compound  space group  theory  V/N [Å^3/atom]  measured
hexagonal La$_3$RhAl$_3$Si$_2$ (lanthanum rhodium aluminum silicide)  P$\bar{6}$2m, #189  DFT (r2SCAN)  22.1  -
hexagonal CaAu$_2$Ga intermetallic  P6$_3$/mmc, #194  DFT (r2SCAN)  20.6  -
monoclinic RbFePaO$_5$ (rubidium iron protactinium oxide)  C2/c, #15  r²SCAN+U  17.2  -
trigonal KAgMoCl$_6$ (potassium silver molybdenum chloride)  P$\bar{3}$1c, #163  r²SCAN+U+rVV10  27.8  -
Y5SbSe5  C2/m  r²SCAN+rVV10  26.8  -
monoclinic SrNiSb (strontium nickel antimonide)  C2/m, #12  r²SCAN+rVV10  25.1  -
tetragonal NH$_4$AlBr$_4$  I4$_1$/a, #88  r²SCAN+rVV10  20.4  -
orthorhombic K$_2$Li$_3$F$_5$ (potassium lithium fluoride)  Amm2, #38  DFT (r2SCAN)  13.0  -
Sm2Te5  Cmcm  r²SCAN+rVV10  30.3  -
hexagonal MnZn$_3$ intermetallic  P6$_3$/mmc, #194  DFT (r2SCAN)  13.9  MnZn3 (Pm-3m): volume = 14.38 Å³/atom (diffraction)
tetragonal Hf$_2$Ni$_2$Ir$_4$B (hafnium nickel iridium boride)  I4/mmm, #139  DFT (r2SCAN)  13.8  -
monoclinic Ba$_2$CePuO$_6$ (barium cerium plutonium oxide)  P2$_1$/c, #14  r²SCAN+U  17.0  -
tetragonal Ba$_2$Au$_4$Sn$_3$Ge (barium gold tin germanide)  P$\bar{4}$m2, #115  DFT (r2SCAN)  25.6  -
Mg3Au12In  P4/mmm  DFT (r2SCAN)  17.6  -
tetragonal ScTi$_2$InN (scandium titanium indium nitride)  P4/mmm, #123  DFT (r2SCAN)  15.7  -
Hf3ZrN4  Pm-3m  DFT (r2SCAN)  11.7  -
monoclinic C$_4$H$_{14}$CoN$_2$O$_6$P$_2$  C2/c, #15  r²SCAN+rVV10  9.2  volume = 9.47 Å³/atom (293 K, diffraction)
monoclinic MnAs$_4$S$_7$  C2/m, #12  r²SCAN+rVV10  20.8  -
Pd6GaSb2  P-62m  DFT (r2SCAN)  16.5  -
trigonal BaYInBr$_6$ (barium yttrium indium bromide)  P$\bar{3}$1c, #163  r²SCAN+rVV10  38.3  -
monoclinic K$_2$NbF$_7$ (potassium niobium fluoride)  P2$_1$/c, #14  DFT (r2SCAN)  15.6  volume = 15.75 Å³/atom (diffraction)
tetragonal SrAu$_2$InAl intermetallic  P4/nmm, #129  DFT (r2SCAN)  22.9  -
3R-Pr$_2$Ni$_7$  -  DFT (r2SCAN)  14.6  -
CrAmO3  Pnma  r²SCAN+U  11.4  -